Computed values

Zr4C3N [Pm-3m]; PET-OMAD-S (machine-learned potential); transverse sound velocity vt of the polycrystalline aggregate 4.716 km s⁻¹; Debye temperature from elastic constants 669.9 K
GeC [R-3m], +1.2% biaxial strain in the (0001) plane; HSE06@PBE; calculated lowest direct bandgap 2.343 eV
beta-cobalt aluminide, [110] axis strained uniaxially by +2.25%; r²SCAN; density of states within about 0.2 eV of the Fermi energy 0.365 states/eV per atom; direction-averaged Drude plasma frequency 3.766 eV; ρ0λ averaged over transport directions 19.91 10⁻¹⁶ Ω m²; strain energy 6.226 meV per atom; uniaxial stress (tension positive) 7.640 GPa
potassium hydride [Fm-3m]; GW (G0W0@PBE); calculated band gap 6.11 eV
Ti2ScN [P6_3/mmc]; GGA-PBEsol; density ρ 4.393 g cm⁻³; mean nearest-neighbour distance 2.316 Å; lattice constant a 3.017 Å; lattice constant c 14.84 Å; mean bond length between the Sc site and its 12 nearest neighbours 3.060 Å
Li4Mg3ZnAs4 [P-43m]; GGA-PBEsol; incompressibility 51 GPa
HfTaC2 [P4/nmm]; PET-OMAD-S (machine-learned potential); frequency of the lowest Γ-point optical mode (negative values denote imaginary frequencies) 102.0 cm^-1
NaLi3Br4 [Pm-3m]; PBE+D3(BJ) (remark: doubtful); reciprocal of the direction-averaged inverse hole effective mass 0.887 mₑ
CdCl2-type CdBr2 [R-3m], +4.5% uniaxial strain along [11-20], other dimensions held; PET-OMat-S+D3(BJ) (machine-learned potential); strain energy 7.524 meV per atom; uniaxial stress (tension positive) 1.742 GPa
K3LiI4 [Pm-3m]; GGA-PBEsol; incompressibility 14 GPa
YAgSb2 [P4/nmm]; GGA-PBE; atomic volume 24.6 Å3/atom
PtCoO2 [R-3m], +4.5% biaxial strain in the (0001) plane; GGA-PBEsol (remark: doubtful); e-ph resistivity at 300 K (I ∥ ab) 3.461 μΩ-cm; phonon-limited electrical resistivity ρc at 300 K 28190 μΩ-cm; electron-phonon coupling parameter 0.083; electronic mean free path ℓ at 300 K 40.90 nm; vs experiment: unstrained PtCoO2 (delafossite 3R, R-3m): resistivity 1.8 μΩ cm (single crystal, in the basal plane, 295 K, electrical transport)
rock-salt ZrC [Fm-3m]; GGA-PBEsol; density of states within about 0.4 eV of the Fermi energy 0.165 states/eV per atom; direction-averaged Drude plasma frequency 3.211 eV; ρ0λ averaged over transport directions 30.50 10⁻¹⁶ Ω m²
rock-salt ZrN [Fm-3m], at 10 GPa; r²SCAN; density of states within about 0.2 eV of the Fermi energy 0.311 states/eV per atom; mean magnitude of the group velocity on the Fermi surface 10.80 10⁵ m/s; direction-averaged Drude plasma frequency 9.158 eV; ρ0λ averaged over transport directions 6.513 10⁻¹⁶ Ω m²; vs experiment: ZrN (Fm-3m): plasma energy 7.35 eV (film, 295 K, Drude-Lorentz fit to published optical spectra)
ZnHg3Te4 [P-43m]; GGA-PBEsol; density ρ 7.449 g cm⁻³; mean nearest-neighbour distance 2.713 Å; lattice constant a 6.403 Å; mean Zn–neighbor distance (4 nearest neighbors) 2.651 Å; mean Hg–neighbor distance (4 nearest neighbors) 2.815 Å
wurtzite ZnO [P63mc], at 12 GPa; GGA-PBEsol; relative volume variation -6.730 %
diamond (carbon), under 12 GPa pressure; PET-OMAD-S (machine-learned potential); longitudinal acoustic velocity (polycrystalline average) 17.58 km s⁻¹; transverse sound velocity vt of the polycrystalline aggregate 11.61 km s⁻¹; Debye temperature from elastic constants 2148 K; vs experiment: C (diamond, Fd-3m) at ambient pressure: longitudinal speed of sound 18000 m/s, transverse speed of sound 12.8 km/s, Debye temperature 2230 K (limit as T approaches 0 K)
CdZnS2 [P-4m2]; GGA-PBEsol; atomic volume 21.8 Å3/atom
InBPSb [R3m], (0001) biaxial strain, ε∥ = +3%, ε⊥ = 0; GGA-PBEsol; mean nearest-neighbour distance 2.219 Å; minimum distance from P to its nearest neighbors 1.959 Å; distance from phosphorus to the furthest atom in its first coordination sphere 1.959 Å
α-alane (aluminum hydride), under 15 GPa pressure; GGA-PBEsol; Debye temperature from elastic constants 1087 K
YScAlN3 [P3m1], biaxially strained by -2% in the (0001) plane; GGA-PBEsol; Voigt–Reuss–Hill shear modulus 139.1 GPa; isotropic Young's modulus in the Voigt–Reuss–Hill (VRH) scheme 347.1 GPa; elastic stiffness c11 418.2 GPa; elastic stiffness c12 152.5 GPa; elastic stiffness c13 111.0 GPa
boron nitride [Fmm2], under 4 GPa pressure; rev-vdW-DF2; lattice constant a 2.507 Å; b 6.115 Å; lattice constant c 4.329 Å; density ρ 2.484 g cm⁻³; mean nearest-neighbour distance 1.445 Å; minimum distance from B to its nearest neighbors 1.445 Å; vs experiment: BN (phase not stated) at ambient pressure: density 2.25 g/cm³ (ceramic, 0 to 5% porosity)
LiAlSi [F-43m], at 7.5 GPa; GGA-PBEsol; frequency of the lowest Γ-point optical mode (negative values denote imaginary frequencies) 390.2 cm^-1
B2NP [P-4m2], [001] axis strained uniaxially by +4.5%; r²SCAN; atomic volume 9.0 Å3/atom
rubidium chloride [R-3m]; GGA-PBE; atomic volume 32.4 Å3/atom; vs experiment: RbCl (Fm-3m): volume 35.60 Å³/atom (diffraction)
Al3BAs4 [P-43m]; PET-OMAD-S (machine-learned potential); incompressibility 78 GPa
layered LiRhO2; GGA-PBEsol; elastic stiffness c44 35.55 GPa; highest Gamma-point phonon wavenumber of the calculated cell 544.2 cm^-1; isotropic Poisson ratio (VRH) 0.327; longitudinal acoustic velocity (polycrystalline average) 5.632 km s⁻¹; transverse sound velocity vt of the polycrystalline aggregate 2.855 km s⁻¹; Debye temperature from elastic constants 452.9 K
Ti2Ag [I4/mmm], +3% biaxial strain in the (001) plane; PET-OMAD-S (machine-learned potential); atomic volume 16.7 Å3/atom
WGeSi [P4/nmm]; PET-OMat-S (machine-learned potential); incompressibility 177 GPa
In3BN4 [P-43m]; r²SCAN (remark: doubtful: it includes the strain energy of another functional's geometry); mixing energy relative to BN and InN in the F-43m structure 327.9 meV per atom
LiPt3 [Pm-3m]; GGA-PBEsol; atomic volume 14.0 Å3/atom
CaMg2Sb2 [P-3m1]; LDA; reciprocal of the direction-averaged inverse hole effective mass 0.205 mₑ